SevenNet-l3i5 (machine-learned potential) predicts that Ni$_{4}$InSi (P-6m2, No. 187) has a formation energy of -0.22 eV/atom.
r2SCAN gives K$_{2}$PtC$_{2}$ (P-3m1, No. 164) a shear modulus (Hill average) of 19.46 GPa, a Young's modulus (Hill average) of 50.77 GPa, an elastic constant C11 of 42.37 GPa, an elastic constant C12 of 19.86 GPa and an elastic constant C13 of 10.60 GPa.
optB88-vdW predicts that ordered SnS$_{1.75}$Se$_{0.25}$ (R3m, No. 160) has a calculated smallest direct gap of 0.913 eV.
PET-OMAD-S (machine-learned potential) gives NaLiPdH4 (I-4m2) a bulk modulus of 27 GPa.
PBEsol gives In$_{2}$GaAlP$_{4}$ (R3m, No. 160) a formation energy of -0.31 eV/atom.
PBE+D3(BJ) gives AgSbOTe (P3m1, No. 156) a calculated band gap of 0.00 eV.
LAK gives Ru2MoNi (P2/m) (remark: doubtful: it includes the strain energy of another functional's geometry) a formation energy of 0.26 eV/atom.
PBE gives Ba$_{2}$SnVO$_{6}$ (P4/mmm, No. 123) a density of 6.626 g/cm³, a mean distance to the nearest neighbour of 2.173 Å, a lattice constant a of 5.764 Å, a lattice constant c of 4.076 Å and a mean distance from the Sn site to its 6 nearest neighbours of 2.083 Å.
r2SCAN gives PbSrTi$_{2}$O$_{6}$ (Pmm2, No. 25) (using the PbSrHf$_{2}$O$_{6}$ cell parameters) a calculated smallest direct gap of 2.255 eV.
PBE gives Ag$_{2}$NiSn (Pm, No. 6) ((001) biaxial strain, ε = +3.6%) a longest distance from Sn to its first shell of neighbours of 3.411 Å and a strain normal to the (001) plane of -3.502 %.
HSE06@PBE predicts that RbLiNb$_{2}$O$_{6}$ (R32, No. 155) has a calculated band gap of 3.54 eV.
r2SCAN predicts that NbZrV$_{2}$Si$_{4}$ (Pmm2, No. 25) has a density of 5.462 g/cm³, a mean distance to the nearest neighbour of 2.515 Å, a lattice constant a of 3.548 Å, a lattice constant b of 7.199 Å, a lattice constant c of 4.741 Å and a mean distance from the Nb site to its 12 nearest neighbours of 2.833 Å.
MACE-MPA-0 (machine-learned potential) gives MnCuHg$_{2}$ (P4/mmm, No. 123) a volume of 17.7 Å³/atom.
PET-OMAD-S+D3(BJ) (machine-learned potential) predicts that CaSn$_{2}$ZnO$_{4}$ (I4mm, No. 107) ((001) biaxial strain, ε = -2%) has an energy relative to the unstrained cell of 6.055 meV/atom and a mean in-plane stress, positive in tension of -2.982 GPa.
PBEsol gives Co2Pt3PdSi3 (Amm2) a volume of 13.4 Å³/atom.
PET-OMat-S (machine-learned potential) gives Zr$_{6}$MnTe$_{2}$ (P-62m, No. 189) ((10-10) biaxial strain, ε = -1.5%) a volume of 21.0 Å³/atom.
r2SCAN+D3(BJ) predicts that SnSiGe$_{2}$O$_{8}$ (P2/m, No. 10) (+1.12% shear deformation between [001] and [010]) has a calculated band gap of 2.07 eV.
HSEsol gives ZnAlGaSe$_{4}$ (I-4, No. 82) a calculated band gap of 2.87 eV.
PBEsol0 predicts that ordered AlP$_{0.5}$Sb$_{0.5}$ (P3m1, No. 156) has a calculated smallest direct gap of 1.319 eV.
rev-vdW-DF2 gives MgSn$_{3}$O$_{4}$ (Pmm2, No. 25) (external pressure of 4.5 GPa) a calculated smallest direct gap of 1.633 eV.
PBE gives Mg3ZnS4 (Cmmm) (at 6 GPa) (remark: doubtful: it includes the strain energy of another functional's geometry) an enthalpy relative to the R-3m structure of 2.50 meV/atom.
SevenNet-0 (machine-learned potential) gives ordered Sn$_{0.5}$Ge$_{0.25}$Si$_{0.25}$ (Pm, No. 6) a volume of 28.8 Å³/atom.
PBE gives MoCoSi (P-62m, No. 189) (under uniaxial strain of -1.5% in the [11-20] direction) a lattice constant a of 6.014 Å, a lattice constant c of 3.656 Å, a density of 8.026 g/cm³, a mean distance to the nearest neighbour of 2.361 Å, a shortest distance from Mo to its first shell of neighbours of 2.487 Å and a longest distance from Mo to its first shell of neighbours of 3.141 Å.
PBEsol predicts that a 2D slab of TlGaSe$_{2}$ (remark: doubtful) has an electron affinity of 4.39 eV.
PBEsol gives NbAs (I41md) (+2.4% uniaxial strain along [001]) a volume of 17.3 Å³/atom. Measurements on unstrained NbAs (I41md) find a volume of 17.39 Å³/atom (diffraction).
PBE gives Mn3Cu2O5 (R-3m) a magnetic moment of 1.30 μB/atom.
PBE gives a sheet of Au3Ga3S2Se4 a density of states within about 0.2 eV of the Fermi level of 0.424 states/eV per atom.
SevenNet-l3i5 (machine-learned potential) predicts that InAlPAs (R3m) (-1.5% biaxial strain in the (0001) plane) has a lowest optical phonon at the zone centre (negative if imaginary) of 74.95 cm⁻¹.
PBE gives half-Heusler LuPtBi (remark: doubtful) a volume of 24.7 Å³/atom.
revPBE predicts that Ca$_{3}$Zn$_{4}$P$_{4}$ (Immm, No. 71) (using the Ca$_{3}$Zn$_{4}$As$_{4}$ cell parameters) has a density of states within about 0.4 eV of the Fermi level of 0.178 states/eV per atom.
PBEsol predicts that Fe$_{7}$W (Im-3m, No. 229) (+1.5% shear deformation between [110] and [001]) has a density of states within about 0.2 eV of the Fermi level of 0.599 states/eV per atom, a spin polarisation near the Fermi level of 6.48 %, a largest spin moment on one atom of 2.409 μB, an energy relative to the unstrained cell of 1.205 meV/atom and a shear stress of 2.209 GPa.
HSE06 gives ZnCdHgSe3 (P3m1) a calculated smallest direct gap of 0.928 eV.